Ge3SSe4Sn2 (space group #8), (001) biaxial strain, ε = +1% by r2SCAN meta-GGA → atomic volume 25.3 Å3/atom
AlGaP2 (space group #156) by DFT (PBE) → atomic volume 21.1 Å3/atom
Ag3Cu3Sn2 (space group #166) by MACE-MPA-0 (machine-learned potential) → atomic volume 17.1 Å3/atom
orthorhombic NiGe (space group Pnma), +0.8% biaxial strain in the (001) plane by PET-OMAD-S (machine-learned potential) → atomic volume 13.2 Å3/atom; vs experimental value: unstrained NiGe (Pnma): volume = 13.40 Å³/atom (diffraction)
2H-GeSi by r2SCAN meta-GGA → atomic volume 21.4 Å3/atom
AgAs2Ta (space group #166) by DFT (PBE) → atomic volume 19.2 Å3/atom
Fe7Ru (space group P-6m2), at 4 GPa by r2SCAN meta-GGA (remark: doubtful) → atomic volume 10.2 Å3/atom
wurtzite zinc telluride by r2SCAN meta-GGA → atomic volume 28.6 Å3/atom; vs experimental value: volume = 27.59 Å³/atom (diffraction)
L10 GaMn (space group #123), (001) biaxial strain, ε = +1% by DFT (PBEsol) → atomic volume 13.0 Å3/atom
AuCSc (space group #186) by PET-MAD-S 1.6 (machine-learned potential) → atomic volume 15.1 Å3/atom
L12 TaIr3 (space group Pm-3m) by r2SCAN meta-GGA → atomic volume 14.9 Å3/atom; vs experimental value: volume = 14.67 Å³/atom (diffraction)
silver indium molybdate (AgInMo2O8) (space group #82), at p = 15 GPa by DFT (PBE) → atomic volume 11.2 Å3/atom
33R-silicon carbide (space group #160), -2% strain applied along the [1-100] axis by EDIP (force field) → atomic volume 10.3 Å3/atom; vs experimental value: unstrained SiC (P3m1): volume = 10.34 Å³/atom (diffraction)
In2PAs (space group C2) by PET-MAD-S 1.6 (machine-learned potential) → atomic volume 27.0 Å3/atom
Al4InN6Sc (space group #8) by DFT (PBEsol) → atomic volume 11.7 Å3/atom
ZnPtAs2 (space group R3m) by DFT (PBE) → atomic volume 22.6 Å3/atom
Al2NiRh (space group #123) by MACE-MPA-0 (machine-learned potential) → atomic volume 12.8 Å3/atom
GaN2Y (space group #156) by DFT (PBE) → atomic volume 15.3 Å3/atom
rutile-type calcium bromide, at p = 1 GPa by r2SCAN meta-GGA → atomic volume 32.7 Å3/atom; vs experimental value: CaBr2 (Pnnm) at ambient pressure: volume = 32.74 Å³/atom (diffraction)
AlIn7N8 (space group #111) by GFN1-xTB (tight binding) → atomic volume 16.7 Å3/atom
CoMnNiPd (space group #25) by DFT (PBE) → atomic volume 12.8 Å3/atom
KNbO6SrZr (space group #129) by MACE-MPA-0 (machine-learned potential) → atomic volume 14.1 Å3/atom
AgCuSn (space group I4mm), at 16 GPa by r2SCAN meta-GGA → atomic volume 15.6 Å3/atom
HfO4V (space group #119) by DFT (PBE) → atomic volume 12.6 Å3/atom
InAlO3 (space group Cm) by MACE-MPA-0 (machine-learned potential) → atomic volume 11.8 Å3/atom
NbO6Zr2 (space group #71), (001) biaxial strain, ε = -2.4% by DFT (PBE) → atomic volume 10.7 Å3/atom
rock-salt sodium iodide, (111) biaxial strain, ε = -0.5% by PET-OMAD-S+D3(BJ) (machine-learned potential) → atomic volume 30.4 Å3/atom; vs experimental value: unstrained NaI (Fm-3m): volume = 33.90 Å³/atom (diffraction)
hcp Ta (space group P63/mmc) by DFT (PBE) → atomic volume 18.7 Å3/atom; vs experimental value: Ta (P-421m): volume = 18.41 Å³/atom (diffraction)
tetragonal BTO, (001) biaxial strain, ε = +0.75% by PET-OMAD-S (machine-learned potential) → atomic volume 12.8 Å3/atom; vs experimental value: unstrained BaTiO3 (P4mm): volume = 12.81 Å³/atom (298 K, diffraction)
kagome LuMn6Sn6 by DFT (PBE) → atomic volume 17.6 Å3/atom
BSc3Tl (space group #221) by MACE-MPA-0 (machine-learned potential) → atomic volume 20.3 Å3/atom; vs experimental value: volume = 18.47 Å³/atom (diffraction)
Sn4SSe2Te (space group Pm) by r2SCAN+rVV10 → atomic volume 28.1 Å3/atom